trigonal LaZrSbO$_{6}$ [P312]
functional: r2SCAN meta-GGA
highest phonon frequency: 690 cm-1
highest longitudinal phonon frequency at gamma: 690 cm-1
mean phonon frequency: 347 cm-1
Debye temperature of the mean phonon frequency: 666 K
widest phonon gap: 48 cm-1
zero point energy: 64.6 meV/atom

monoclinic IrS$_{4}$ [P2$_{1}$/c]
functional: r2SCAN+rVV10
highest phonon frequency: 503 cm-1
mean phonon frequency: 255 cm-1
Debye temperature of the mean phonon frequency: 490 K
widest phonon gap: 70 cm-1
zero point energy: 47.5 meV/atom
isochoric specific heat at 298 K: 0.337 J/(g K)

Ba2ZnGeO [P21/m]
functional: r2SCAN+rVV10
highest phonon frequency: 446 cm-1
highest longitudinal phonon frequency at gamma: 446 cm-1
mean phonon frequency: 140 cm-1
Debye temperature of the mean phonon frequency: 268 K
widest phonon gap: 122 cm-1
zero point energy: 26.0 meV/atom

La3Ni4Ga2 [C2/m]
functional: r2SCAN meta-GGA
highest phonon frequency: 252 cm-1
mean phonon frequency: 121 cm-1
Debye temperature of the mean phonon frequency: 232 K
widest phonon gap: 26 cm-1
zero point energy: 22.5 meV/atom
isochoric specific heat at 298 K: 0.274 J/(g K)

monoclinic Fe$_{3}$OF$_{5}$ [C2/m]
functional: r2SCAN+U
highest phonon frequency: 746 cm-1
mean phonon frequency: 284 cm-1
Debye temperature of the mean phonon frequency: 545 K
widest phonon gap: 47 cm-1
zero point energy: 52.8 meV/atom
isochoric specific heat at 298 K: 0.677 J/(g K)

manganese(II) carbonate [P2/c, no. 13]
functional: r2SCAN+U
highest phonon frequency: 1605 cm-1
highest longitudinal phonon frequency at gamma: 1595 cm-1
mean phonon frequency: 547 cm-1
Debye temperature of the mean phonon frequency: 1049 K
widest phonon gap: 309 cm-1
zero point energy: 101.7 meV/atom

tetragonal Ba$_{3}$Cu$_{2}$Sc$_{2}$O$_{5}$S$_{2}$ [I4/mmm]
functional: r2SCAN meta-GGA
highest phonon frequency: 770 cm-1
highest longitudinal phonon frequency at gamma: 770 cm-1
mean phonon frequency: 234 cm-1
Debye temperature of the mean phonon frequency: 450 K
widest phonon gap: 41 cm-1
zero point energy: 43.6 meV/atom

ZrPO4 [Cm]
functional: r2SCAN meta-GGA
highest phonon frequency: 1214 cm-1
highest longitudinal phonon frequency at gamma: 1214 cm-1
mean phonon frequency: 455 cm-1
Debye temperature of the mean phonon frequency: 874 K
widest phonon gap: 60 cm-1
zero point energy: 84.7 meV/atom

rhombohedral Ag$_{3}$AuS$_{2}$ [R32]
functional: r2SCAN meta-GGA
highest phonon frequency: 354 cm-1
highest longitudinal phonon frequency at gamma: 353 cm-1

monoclinic Y$_{2}$NBr$_{2}$Cl [C2/m]
functional: r2SCAN+rVV10
highest phonon frequency: 598 cm-1
mean phonon frequency: 205 cm-1
Debye temperature of the mean phonon frequency: 394 K
widest phonon gap: 68 cm-1
zero point energy: 38.2 meV/atom
isochoric specific heat at 298 K: 0.348 J/(g K)

tetragonal La$_{2}$Mo$_{2}$O$_{7}$ [I4$_{1}$/a]
functional: r2SCAN+U
highest phonon frequency: 685 cm-1
mean phonon frequency: 319 cm-1
Debye temperature of the mean phonon frequency: 612 K
widest phonon gap: 58 cm-1
zero point energy: 59.3 meV/atom
isochoric specific heat at 298 K: 0.379 J/(g K)

Sr3BCNCl2 [Pnma]
functional: r2SCAN meta-GGA
highest phonon frequency: 1593 cm-1
highest longitudinal phonon frequency at gamma: 1593 cm-1
mean phonon frequency: 296 cm-1
Debye temperature of the mean phonon frequency: 568 K
widest phonon gap: 514 cm-1
zero point energy: 55.1 meV/atom

monoclinic BiSbTe$_{3}$ [P2$_{1}$/m]
functional: r2SCAN+rVV10
highest phonon frequency: 172 cm-1
highest longitudinal phonon frequency at gamma: 171 cm-1
mean phonon frequency: 83 cm-1
Debye temperature of the mean phonon frequency: 159 K
widest phonon gap: 0 cm-1
zero point energy: 15.4 meV/atom

trigonal MgZnCoF$_{6}$ [P-31c]
functional: r2SCAN+U
highest phonon frequency: 535 cm-1
highest longitudinal phonon frequency at gamma: 535 cm-1
mean phonon frequency: 283 cm-1
Debye temperature of the mean phonon frequency: 543 K
widest phonon gap: 0 cm-1
zero point energy: 52.6 meV/atom

triclinic (H$_{3}$O)BF$_{4}$ [P-1]
functional: r2SCAN+rVV10
highest phonon frequency: 3341 cm-1
highest longitudinal phonon frequency at gamma: 3341 cm-1
mean phonon frequency: 867 cm-1
Debye temperature of the mean phonon frequency: 1663 K
widest phonon gap: 1390 cm-1
zero point energy: 161.2 meV/atom

tetragonal SrNi$_{2}$P$_{2}$ [I4/mmm]
functional: r2SCAN meta-GGA
highest phonon frequency: 345 cm-1
mean phonon frequency: 198 cm-1
Debye temperature of the mean phonon frequency: 381 K
widest phonon gap: 85 cm-1
zero point energy: 36.9 meV/atom
isochoric specific heat at 298 K: 0.426 J/(g K)
measured: SrNi2P2 (Immm): Debye temperature = 348 K (calorimetric, specific heat)

ZrFe4Al8 [I4/mmm]
functional: r2SCAN meta-GGA
highest phonon frequency: 451 cm-1
mean phonon frequency: 259 cm-1
Debye temperature of the mean phonon frequency: 497 K
widest phonon gap: 14 cm-1
zero point energy: 48.2 meV/atom
isochoric specific heat at 298 K: 0.532 J/(g K)

orthorhombic BaAgScTe$_{3}$ [Cmcm]
functional: r2SCAN+rVV10
highest phonon frequency: 220 cm-1
highest longitudinal phonon frequency at gamma: 220 cm-1
mean phonon frequency: 102 cm-1
Debye temperature of the mean phonon frequency: 196 K
widest phonon gap: 0 cm-1
zero point energy: 19.0 meV/atom

triclinic Tb$_{2}$Cu(SO$_{4}$)$_{2}$(TeO$_{3}$)$_{2}$ [P-1]
functional: r2SCAN meta-GGA
highest phonon frequency: 1247 cm-1
highest longitudinal phonon frequency at gamma: 1247 cm-1
mean phonon frequency: 424 cm-1
Debye temperature of the mean phonon frequency: 813 K
widest phonon gap: 215 cm-1
zero point energy: 78.8 meV/atom

monoclinic RhSbP [P2$_{1}$/c]
functional: r2SCAN meta-GGA
highest phonon frequency: 426 cm-1
mean phonon frequency: 225 cm-1
Debye temperature of the mean phonon frequency: 431 K
widest phonon gap: 22 cm-1
zero point energy: 41.8 meV/atom
isochoric specific heat at 298 K: 0.262 J/(g K)

CuMn3Sn2S8 [R3m]
functional: r2SCAN meta-GGA
highest phonon frequency: 353 cm-1
mean phonon frequency: 189 cm-1
Debye temperature of the mean phonon frequency: 363 K
widest phonon gap: 0 cm-1
zero point energy: 35.2 meV/atom
isochoric specific heat at 298 K: 0.446 J/(g K)

NiAu2(NH3)2(CN)4 [C2/c]
functional: r2SCAN+rVV10
highest phonon frequency: 3559 cm-1
mean phonon frequency: 886 cm-1
Debye temperature of the mean phonon frequency: 1699 K
widest phonon gap: 1198 cm-1
zero point energy: 164.7 meV/atom
isochoric specific heat at 298 K: 0.482 J/(g K)

tetragonal CdSb$_{2}$ [I4$_{1}$22]
functional: r2SCAN+rVV10
remark: may be too low, without LO-TO splitting
highest phonon frequency: 185 cm-1

Th3As4 [I-43d]
functional: r2SCAN+rVV10
highest phonon frequency: 202 cm-1
highest longitudinal phonon frequency at gamma: 202 cm-1
mean phonon frequency: 131 cm-1
Debye temperature of the mean phonon frequency: 252 K
widest phonon gap: 15 cm-1
zero point energy: 24.4 meV/atom

monoclinic ordered Hg$_{0.5}$Cd$_{0.5}$Te [Cm]
functional: r2SCAN+rVV10
highest phonon frequency: 157 cm-1
highest longitudinal phonon frequency at gamma: 157 cm-1
mean phonon frequency: 92 cm-1
Debye temperature of the mean phonon frequency: 176 K
widest phonon gap: 12 cm-1
zero point energy: 17.1 meV/atom

FeOCl-type TiNBr
functional: r2SCAN+rVV10
highest phonon frequency: 811 cm-1
highest longitudinal phonon frequency at gamma: 736 cm-1
mean phonon frequency: 311 cm-1
Debye temperature of the mean phonon frequency: 597 K
widest phonon gap: 0 cm-1
zero point energy: 57.8 meV/atom

monoclinic AgCuScF$_{6}$ [C2/c]
functional: r2SCAN meta-GGA
highest phonon frequency: 578 cm-1
highest longitudinal phonon frequency at gamma: 578 cm-1
mean phonon frequency: 245 cm-1
Debye temperature of the mean phonon frequency: 469 K
widest phonon gap: 45 cm-1
zero point energy: 45.5 meV/atom

hexagonal TaN [P-62m]
functional: r2SCAN meta-GGA
highest phonon frequency: 712 cm-1
mean phonon frequency: 400 cm-1
Debye temperature of the mean phonon frequency: 767 K
widest phonon gap: 305 cm-1
zero point energy: 74.4 meV/atom
isochoric specific heat at 298 K: 0.183 J/(g K)

VCo2Ni [R-3m]
functional: r2SCAN meta-GGA
highest phonon frequency: 321 cm-1
mean phonon frequency: 222 cm-1
Debye temperature of the mean phonon frequency: 425 K
widest phonon gap: 0 cm-1
zero point energy: 41.2 meV/atom
isochoric specific heat at 298 K: 0.397 J/(g K)

tetragonal PrPS$_{4}$ [I4$_{1}$/acd]
functional: r2SCAN meta-GGA
highest phonon frequency: 591 cm-1
mean phonon frequency: 250 cm-1
Debye temperature of the mean phonon frequency: 479 K
widest phonon gap: 127 cm-1
zero point energy: 46.4 meV/atom
isochoric specific heat at 298 K: 0.429 J/(g K)

trigonal LaGaTeO$_{6}$ [P-31c]
functional: r2SCAN meta-GGA
highest phonon frequency: 739 cm-1
mean phonon frequency: 370 cm-1
Debye temperature of the mean phonon frequency: 711 K
widest phonon gap: 16 cm-1
zero point energy: 68.9 meV/atom
isochoric specific heat at 298 K: 0.389 J/(g K)

orthorhombic NdScO$_{3}$ [Pnma]
functional: r2SCAN meta-GGA
highest phonon frequency: 669 cm-1
mean phonon frequency: 325 cm-1
Debye temperature of the mean phonon frequency: 623 K
widest phonon gap: 59 cm-1
zero point energy: 60.4 meV/atom
isochoric specific heat at 298 K: 0.420 J/(g K)